K2Cr2HAsO10 (P31): calculated and measured properties

Volume: calculated: r2SCAN+rVV10 14.94 Å³/atom | measured: 15.61 Å³/atom (296 K, diffraction); 15.62 Å³/atom (294 K, diffraction)